{"compound": "KSbSe₂ (001)", "space_group": "P2/c", "system": "6.3 Å film", "method": "PET-MAD-S 1.6 (machine-learned potential)", "surface energy [J/m2]": 0.14}
{"compound": "alpha-Zr", "space_group": "P63/mmc", "system": "(0001) surface, 7.8 Å film", "method": "PBEsol", "work function [eV]": 3.69, "experimental value": "Zr (hcp, P63/mmc): work function = 4.1 eV (298.15 K)"}
{"compound": "HfSnS₃Se", "system": "two-dimensional structure", "method": "rev-vdW-DF2", "remark": "doubtful: it includes the strain energy of another functional's geometry", "energy of mixing from Sn2S3Se and Hf2S3Se as such sheets [meV/atom]": 60.90}
{"compound": "ordered Sc₀.₆₂₅Al₀.₃₇₅N", "space_group": "P-6m2", "system": "neutral vacant N site (Va(N)) (site 4 of 5), 48-atom cell, from the pure elements", "method": "SevenNet-l3i5 (machine-learned potential)", "formation energy [eV]": 2.89}
{"compound": "HfTa₃ (010)", "space_group": "Cmmm", "system": "11.8 Å film", "method": "PBEsol", "work function [eV]": 4.39}
{"compound": "ScAlGaN₃ (010)", "space_group": "C2/c", "system": "9.3 Å film", "method": "PET-OMAD-S (machine-learned potential)", "surface energy [J/m2]": 1.85}
{"compound": "Co", "space_group": "Fm-3m", "system": "(001) surface, 8.8 Å film", "method": "PBE", "magnetic moment [μB/atom]": 1.71}
{"compound": "InAuSn8", "space_group": "C222", "method": "PBE", "formation energy [eV/atom]": 0.01}
{"compound": "Sc₃In₂AlN₆", "space_group": "C2/m", "method": "revPBE", "electron effective mass [m_e]": 0.53}
{"compound": "ZrTi₃Te₄P₂", "system": "neutral vacant P site (Va(P)) (next to 4 Ti and 2 Zr) in a sheet, 20-atom cell", "method": "PBEsol", "height between the outermost atoms [Å]": 6.397, "mean outward shift of the defect site's first shell of neighbours [Å]": 0.036, "largest shift of a host atom [Å]": 0.114}
{"compound": "Al₂InB₃Sb₆", "space_group": "Cm", "method": "AM05", "density of states within about 0.4 eV of the Fermi level [states/eV per atom]": 0.112}
{"compound": "GeSb₂Se₂Te₂", "space_group": "R3m", "system": "neutral vacant Sb site (Va(Sb)) (next to 3 Se and 3 Te), 28-atom cell", "method": "optB88-vdW", "calculated gap between filled and empty levels [eV]": 0.000}
{"compound": "SiO₂ (010)", "space_group": "Cc", "system": "8.7 Å film", "method": "PBEsol", "surface energy [J/m2]": 1.83, "experimental value": "SiO2 (phase not stated): mean surface energy = 0.2577 J/m² (powder, filler surface in air, sum of dispersion and polar components, gravimetric wetting measurement)"}
{"compound": "FeCoNi", "space_group": "I4mm", "method": "SevenNet-0 (machine-learned potential)", "remark": "doubtful: it relaxed to a cell whose proportions differ from the given one's by over 8%", "bulk modulus [GPa]": 57, "experimental value": "FeCoNi (alloy, Fm-3m): bulk modulus = 177 GPa (from single-crystal sound velocities)"}
{"compound": "SiHfO₄ (100)", "space_group": "P4/nbm", "system": "5.0 Å film", "method": "r2SCAN", "remark": "doubtful: it includes the strain energy of another functional's geometry", "surface energy [J/m2]": 0.80}
{"compound": "ordered InAs₀.₇₅P₀.₂₅", "space_group": "P-43m", "method": "r2SCANh", "remark": "doubtful: it includes the strain energy of another functional's geometry", "energy of mixing from InP and InAs in the F-43m structure [meV/atom]": 4.162}
{"compound": "WRe₃B₈", "space_group": "Cm", "system": "neutral vacant Re site (Va(Re)) (site 1 of 2), 24-atom cell, from the pure elements", "method": "optB88-vdW", "remark": "doubtful: it includes the strain energy of another functional's geometry", "formation energy [eV]": 5.20}
{"compound": "Al3Ga2P4Sb", "space_group": "Cm", "method": "GFN1-xTB (tight binding)", "volume [Å³/atom]": 22.5}
{"compound": "ZrTi₃VN₅", "space_group": "I4mm", "method": "MACE-MPA-0 (machine-learned potential)", "volume [Å³/atom]": 10.1}
{"compound": "stannite-type Cu₂ZnSnSe₄", "system": "S-for-Se substitution (S(Se)), 1 in 16", "method": "PBEsol", "substitution energy [eV]": -0.22}
{"compound": "LaYTaNbO₈", "space_group": "C2", "method": "PBE", "remark": "doubtful: it includes the strain energy of another functional's geometry", "energy of mixing from LaYNb2O8 and LaYTa2O8 in the C2 structure [meV/atom]": 0.680}
{"compound": "Mg₂Sn₂SiGeO₁₀", "space_group": "Cm", "method": "rigid-ion Morse (force field)", "highest zone-centre vibration of the computed cell [cm⁻¹]": 919.5}
{"compound": "In₂GaP₃ (11-20)", "space_group": "P3m1", "system": "8.1 Å film", "method": "PBE0@PBE", "calculated smallest direct gap [eV]": 2.855}
{"compound": "SnGeSb₂Te₅ (010)", "space_group": "Cm", "system": "12.4 Å film", "method": "r2SCAN", "ionization potential [eV]": 4.63}
{"compound": "Ba₃SnS₅", "space_group": "I4/mcm", "system": "neutral vacant S site (Va(S)) (6-fold site), 36-atom cell, from the pure elements", "method": "SevenNet-l3i5 (machine-learned potential)", "formation energy [eV]": 0.86}
{"compound": "MoSiC₂", "space_group": "P3m1", "system": "B-for-Si substitution (B(Si)) (site 2 of 2), 1 in 8", "method": "PET-OMAD-S (machine-learned potential)", "substitution energy [eV]": 1.93}
{"compound": "HfZrTi₂O₈", "space_group": "Cm", "system": "vanadium-for-Ti substitution (site 1 of 2), 1 in 6", "method": "r2SCAN", "remark": "doubtful", "largest spin moment on one atom [μB]": 0.758}
{"compound": "WGeSi (100)", "space_group": "I4mm", "system": "8.1 Å film", "method": "MS2", "density of states within about 0.2 eV of the Fermi level [states/eV per atom]": 0.533}
{"compound": "bcc Fe (001)", "system": "12.7 Å film", "method": "PBEsol", "magnetic moment [μB/atom]": 2.32}
{"compound": "2H-AlP (11-20)", "system": "15.5 Å film", "method": "r2SCAN", "remark": "doubtful: it includes the strain energy of another functional's geometry", "surface energy [J/m2]": 0.94}
{"compound": "LaYTe₆", "space_group": "Amm2", "system": "two-dimensional structure, 1 layer", "method": "LDA", "density of states within about 0.2 eV of the Fermi level [states/eV per atom]": 0.260}
{"compound": "rocksalt MgO (001)", "system": "10.5 Å film", "method": "HSE03", "ionization potential [eV]": 6.20, "experimental value": "MgO (Fm-3m): ionisation energy = 6.7 eV (MIES)"}